Calculated properties

barium metatantalate (BaTa2O6) in Fm-3m | PET-OMAD, quasi-harmonic to first order (on a structure that the potential relaxed and DFT didn't) | mean linear thermal expansivity at 300 K calculated with a machine-learned force field (MLFF) 2.9 ppm/°C | average coefficient of linear thermal expansion between 300 and 1000 K from a machine-learned interatomic potential 3.7 ppm/°C | thermodynamic Grüneisen parameter at 300 K computed with a machine-learned interatomic potential 0.74 | linear thermal expansion coefficient along the a axis at 300 K from a machine-learning potential 2.9 ppm/°C | linear thermal expansion coefficient along the b axis at 300 K from a machine-learned potential 2.9 ppm/°C | linear thermal expansion coefficient α_c at 300 K calculated with a machine learning interatomic potential 2.9 ppm/°C
Ba4Mo13O14N7 in P4/mmm | a learned potential, quasi-harmonic to first order, on a structure that the potential relaxed and DFT didn't | mean linear thermal expansivity at 300 K calculated with a machine-learned force field (MLFF) 6.2 ppm/°C | average coefficient of linear thermal expansion between 300 and 1000 K from a machine-learned interatomic potential 7.4 ppm/°C | thermodynamic Grüneisen parameter at 300 K computed with a machine-learned interatomic potential 1.63 | constant-volume temperature derivative of pressure at 300 K from a machine-learned force field 4.30 MPa/K | linear thermal expansion coefficient along the a axis at 300 K from a machine-learning potential 5.8 ppm/°C | linear thermal expansion coefficient along the b axis at 300 K from a machine-learned potential 5.8 ppm/°C
SmVO4 in I41/amd | a learned potential, quasi-harmonic to first order, on a structure that the potential relaxed and DFT didn't | mean linear thermal expansivity at 300 K calculated with a machine-learned force field (MLFF) 3.0 ppm/°C | average coefficient of linear thermal expansion between 300 and 1000 K from a machine-learned interatomic potential 4.0 ppm/°C | thermodynamic Grüneisen parameter at 300 K computed with a machine-learned interatomic potential 0.52 | constant-volume temperature derivative of pressure at 300 K from a machine-learned force field 1.17 MPa/K | linear thermal expansion coefficient along the a axis at 300 K from a machine-learning potential 1.0 ppm/°C | linear thermal expansion coefficient along the b axis at 300 K from a machine-learned potential 1.0 ppm/°C; vs experiment: linear thermal expansion coefficient 5.77 10⁻⁶/K (303 to 1173 K, high-temperature powder XRD), linear thermal expansion coefficient 3.52 10⁻⁶/K (powder, in the basal plane, 303 to 1173 K, high-temperature X-ray diffraction)
La2SmV3O12 in I41/amd | a learned potential, quasi-harmonic to first order, on a structure that the potential relaxed and DFT didn't | mean linear thermal expansivity at 300 K calculated with a machine-learned force field (MLFF) 2.6 ppm/°C | average coefficient of linear thermal expansion between 300 and 1000 K from a machine-learned interatomic potential 3.4 ppm/°C | thermodynamic Grüneisen parameter at 300 K computed with a machine-learned interatomic potential 0.43 | constant-volume temperature derivative of pressure at 300 K from a machine-learned force field 0.92 MPa/K | linear thermal expansion coefficient along the a axis at 300 K from a machine-learning potential 0.6 ppm/°C | linear thermal expansion coefficient along the b axis at 300 K from a machine-learned potential 0.6 ppm/°C